Simulation summary

Q: What does PBEsol give for trigonal Sn3Ge4C (P3m1) (under 6 GPa pressure)?
A: The D(E) averaged from about 0.2 eV below to about 0.2 eV above E_F is 0.134 states/eV per atom.

Task: estimate the evGW0@r2SCAN result for tetragonal IrTaO4 (I41md).
Answer: computed direct band gap 2.347 eV

Task: estimate the LDA result for GeSe2 (I41/amd).
Answer: average volume per atom 21.3 Å^3/atom

Q: What does TASK give for cubic Cs2SiH6 (Fm-3m)?
A: The electron effective mass is 0.45 m_0.

Q: What does rVV10 give for orthorhombic copper metagermanate (Pmma) (uniaxial strain ε = -0.5% along [010]) (remark: not the ground state)?
A: The average volume per atom is 12.3 Å^3/atom.
In the lab, unstrained CuGeO3 (Pmma) shows a volume of 11.95 Å³/atom (diffraction).

Q: What does CHGNet 0.3.0 (machine-learned potential) give for trigonal B2Al4P5As (P3m1)?
A: The average volume per atom is 17.6 Å^3/atom.

Task: estimate the HSE06+D3(BJ) result for monoclinic ordered In0.5Ga0.5I3 (C2).
Answer: computed E_gap 1.90 eV

Q: What does Stillinger-Weber (force field) give for trigonal Cd2HgZn3S6 (P3m1) ((10-10) plane strained biaxially by -2%)?
A: The E(ε) − E(0) is 8.306 meV per atom and the average in-plane stress (tensile positive) is -3.059 GPa.

Task: estimate the r2SCAN result for cubic ScPdAgZn (F-43m).
Answer: average volume per atom 16.6 Å^3/atom

Q: What does r2SCAN give for rhombohedral MgZn6Se7 (R3m)?
A: The ΔH_f is -0.93 eV atom⁻¹.

Q: What does r2SCAN+D3(BJ) give for monoclinic MgNbVO2F8 (Cm) (uniaxial strain ε = +1.2% along [100]) (remark: without LO-TO splitting)?
A: The top zone-centre optical mode is 1122 cm^-1.

Q: What does PBEsol give for rhombohedral Ba2LiO2Br (R-3m)?
A: The B_0 is 45 GPa.

Q: What does optPBE-vdW give for ZrTa2C (Cmmm) (+2% biaxial strain in the (001) plane)?
A: The D(E) averaged from about 0.2 eV below to about 0.2 eV above E_F is 0.591 states/eV per atom, the mean Fermi speed is 3.344 10⁵ m/s, the E(ε) − E(0) is 16.16 meV per atom and the average in-plane stress (tensile positive) is 7.597 GPa.

Task: estimate the MS1 result for trigonal CaMg5Sb4 (P-3m1).
Answer: ΔH_f -0.55 eV atom⁻¹

Task: estimate the HSE06 result for orthorhombic La4RuCu (Cmmm) (constrained to the La4RuIr lattice).
Answer: D(E) averaged from about 0.2 eV below to about 0.2 eV above E_F 1.154 states/eV per atom

Q: What does r2SCAN give for InGa2Al (Pmmm)?
A: The ΔH_f is 0.08 eV atom⁻¹.